First-principles data

Crystal  Space group  System  Functional  Calculated energy gap [eV]  measured
LiMgF3  C2/m, #12  -  PBE0  9.8  -
Ta3Nb4B2C6  P-6m2, #187  -  r2SCAN  0.0  -
PdTh2O5  C2/m, #12  -  HSE06  1.7  -
BaCu2Sb2  I4/mmm  -  r2SCAN  0.0  -
RaThBr6  C2/c, #15  -  HSE06  5.0  -
NiMn2Cr2O8  P-1  -  r2SCAN  0.8  -
U4B15  Amm2, #38  -  PBE  0.0  -
SbAsO4  P21/m, #11  -  r2SCAN+rVV10  3.9  -
tetragonal YOCl  P4/nmm, #129  -  HSE06  6.4  -
PbBiSe2F  Pnma, #62  -  HSE06  1.8  -
monoclinic double perovskite Sr2YNbO6  -  -  an optimally tuned hybrid with spin-orbit coupling  5.6  band gap 3.9 eV (powder, diffuse reflectance)
Cs2PtBr6  Fm-3m, #225  spin polarisation off  PBE  1.4  Cs2PtBr6 (Fm-3m): optical gap 1.88 eV (powder)